Simulation summary

SnPb<sub>3</sub>S<sub>4</sub> (space group Pmn2<sub>1</sub>), Se<sub>S</sub> center (site 2 of 3), on 1 of 16 sublattice sites | SCAN | computed largest E<sub>g</sub> near the Fermi energy: 0.564 eV | computed HOMO-LUMO gap: 0.564 eV
MgBeSn2P4 (space group I-4), In substituting for Mg, 1 in 4 | DFT-r2SCAN | computed largest E<sub>g</sub> near the Fermi energy: 1.336 eV | computed HOMO-LUMO gap: 0.000 eV
ZrMnCu<sub>2</sub>S<sub>4</sub> (space group Fmm2) | DFT-HSE06 | computed largest E<sub>g</sub> near the Fermi energy: 2.436 eV | computed HOMO-LUMO gap: 2.436 eV | highest spin magnetic moment among all atomic sites: 4.444 μB
β-B<sub>3</sub>Si, vanadium-on-Si substitution (site 1 of 2), on 1 of 8 sublattice sites | r2SCAN+rVV10 | computed largest E<sub>g</sub> near the Fermi energy: 0.555 eV | computed HOMO-LUMO gap: 0.555 eV [measured: undoped B3Si (Imma): band gap 2.0 eV (diffuse reflectance)]
Al4N3P (space group Pm) | DFT-HSE06 | computed largest E<sub>g</sub> near the Fermi energy: 1.428 eV | computed HOMO-LUMO gap: 1.428 eV
Sr2AsI (space group R-3m), Bi substituting for Sr, 1 in 14 | r2SCANh | computed largest E<sub>g</sub> near the Fermi energy: 1.295 eV | computed HOMO-LUMO gap: 0.716 eV | total spin moment per cell: 1 μB | highest spin magnetic moment among all atomic sites: 0.174 μB
CaLiCl<sub>3</sub> (space group R3c), neutral Vac<sub>Ca</sub> center, 40-atom supercell | DSH | computed largest E<sub>g</sub> near the Fermi energy: 6.846 eV | computed HOMO-LUMO gap: 1.334 eV | total spin moment per cell: 2 μB | highest spin magnetic moment among all atomic sites: 0.425 μB
La2ScFeO6 (space group P-1) | DFT-HSE06 (remark: not the ground state; doubtful) | computed largest E<sub>g</sub> near the Fermi energy: 3.354 eV
Zn<sub>6</sub>MgSe<sub>7</sub> (space group R3m), neutral Vac<sub>Zn</sub> center (site 3 of 6), 42-atom supercell | PBEsol+D3 | computed largest E<sub>g</sub> near the Fermi energy: 1.243 eV | computed HOMO-LUMO gap: 0.000 eV
elpasolite-type FeLiK<sub>2</sub>F<sub>6</sub> (space group Fm-3m), neutral Vac<sub>Fe</sub> center, 40-atom supercell | DD-RSH-CAM | computed largest E<sub>g</sub> near the Fermi energy: 4.727 eV | computed HOMO-LUMO gap: 3.450 eV | total spin moment per cell: 12 μB | highest spin magnetic moment among all atomic sites: 3.932 μB
Sr3Bi2Se6 (space group R-3m), Sn substituting for Bi, 1 in 6 | GW (G0W0 from r2SCAN) (remark: doubtful) | computed largest E<sub>g</sub> near the Fermi energy: 0.550 eV | computed HOMO-LUMO gap: 0.550 eV
rubidium tetrachloroaurate (space group C2/c) | N12-SX | computed largest E<sub>g</sub> near the Fermi energy: 3.507 eV | computed HOMO-LUMO gap: 3.507 eV [measured: optical gap 2.37 eV (layered ABX4 type, monoclinic, powder absorption spectroscopy)]